DFT results

NbPt2Cu (space group Pmmm)
functional: hybrid DFT (HSE06)
lowest optical phonon at the zone centre (negative if imaginary): 102.6 cm⁻¹

half-Heusler LiMgSb (space group F-43m)
functional: WC
calculated band gap: 1.1 eV

MgLaPd₂Al (space group I-4m2, no. 119)
functional: DFT-PBEsol
bulk modulus: 91 GPa

magnesium tin nitride (space group I-42d, no. 122), +2% [100] uniaxial strain, lateral dimensions fixed
functional: hybrid DFT (HSE06)
calculated band gap: 2.1 eV
observed: unstrained MgSnN2 (alloy, Fm-3m): band gap = 2.3 eV